Pb2MnTe4 [R-3m, no. 166] | r2SCAN+rVV10 | density 7.338 g/cc | average nearest-neighbour interatomic distance 2.925 Å | cell length a 4.216 Å | c-axis lattice parameter 43.22 Å | average distance from the Pb site to its 3 nearest neighbors 2.994 Å
YOI [P4/nmm, no. 129] | rVV10 | density 5.327 g/cc | average nearest-neighbour interatomic distance 2.642 Å | cell length a 3.959 Å | c-axis lattice parameter 9.221 Å | average distance from the Y site to its 4 nearest neighbors 2.264 Å; vs experiment: a = 3.93 Å
Co3PdMn2 [Amm2, no. 38] | PBEsol (remark: doubtful) | density 9.904 g/cc | average nearest-neighbour interatomic distance 2.421 Å | cell length a 3.996 Å | unit-cell edge length b 2.503 Å | c-axis lattice parameter 13.18 Å | average distance from the Mn site to its 12 nearest neighbors 2.497 Å
LaNi2In [Amm2, no. 38] | r2SCAN | density 8.058 g/cc | average nearest-neighbour interatomic distance 2.581 Å | cell length a 4.053 Å | unit-cell edge length b 3.903 Å | c-axis lattice parameter 9.670 Å | shortest distance between nickel and a neighbouring atom 2.439 Å
CdHg3S2TeSe [Imm2], Imm2 order with 100% unlike pairs | r2SCAN | density 7.024 g/cc | average nearest-neighbour interatomic distance 2.624 Å | cell length a 8.692 Å | unit-cell edge length b 8.714 Å | c-axis lattice parameter 12.30 Å
TaNb2W4Cr [R-3m, no. 166] | r2SCAN | density 14.90 g/cc | average nearest-neighbour interatomic distance 2.666 Å | cell length a 4.500 Å | c-axis lattice parameter 21.99 Å | average distance from the Cr site to its 8 nearest neighbors 2.720 Å
Co4PtAl3 [P4mm, no. 99] | PBEsol | density 8.649 g/cc | average nearest-neighbour interatomic distance 2.421 Å | cell length a 2.981 Å | c-axis lattice parameter 11.06 Å | average distance from the Pt site to its 9 nearest neighbors 2.605 Å
BaC4O4 [I41/amd, no. 141] | HSE06 | density 2.678 g/cc | average nearest-neighbour interatomic distance 1.407 Å | cell length a 7.634 Å | c-axis lattice parameter 10.61 Å | average distance from the Ba site to its 4 nearest neighbors 2.705 Å
MgZrCo2 [Fm-3m], +4.5% biaxial strain in the (110) plane | r2SCAN | density 6.393 g/cc | average nearest-neighbour interatomic distance 2.634 Å | shortest Co–neighbor distance in the first coordination shell 2.633 Å | longest center-to-vertex distance in the Co coordination polyhedron 2.772 Å | strain along the (110) plane normal -3.239 %
Sc5Fe4Cu [P4/mmm, no. 123] | PBEsol | density 5.643 g/cc | average nearest-neighbour interatomic distance 2.664 Å | cell length a 3.103 Å | c-axis lattice parameter 15.63 Å | average distance from the Fe site to its 8 nearest neighbors 2.670 Å
AgAuCu3In [P-3m1, no. 164], ordered P-3m1 structure with 0% unlike-atom pairs | r2SCAN | density 11.23 g/cc | average nearest-neighbour interatomic distance 2.648 Å | cell length a 4.393 Å | c-axis lattice parameter 10.80 Å
BaTaO3 [Pm-3m, no. 221] | PBEsol | density 9.017 g/cc | average nearest-neighbour interatomic distance 2.204 Å | cell length a 4.071 Å | average distance from the Ta site to its 6 nearest neighbors 2.035 Å
ZrTe2O6 [P-3m1, no. 164] | r2SCAN+D3(BJ) | density 4.837 g/cc | average nearest-neighbour interatomic distance 1.875 Å | cell length a 5.793 Å | average distance from the Te site to its 3 nearest neighbors 1.850 Å
Ti3CoS6 [R-3] | r2SCAN | density 3.974 g/cc | average nearest-neighbour interatomic distance 2.354 Å | cell length a 5.851 Å | c-axis lattice parameter 16.70 Å | average distance from the Co site to its 6 nearest neighbors 2.325 Å
Ag2CdSiTe4 [Ama2] | r2SCAN | density 5.657 g/cc | average nearest-neighbour interatomic distance 2.650 Å | cell length a 9.411 Å | unit-cell edge length b 8.916 Å | c-axis lattice parameter 12.13 Å
LaAu3Al2 [P6/mmm] | r2SCAN | density 10.84 g/cc | average nearest-neighbour interatomic distance 2.765 Å | cell length a 5.828 Å | c-axis lattice parameter 4.083 Å | average distance from the Au site to its 8 nearest neighbors 2.780 Å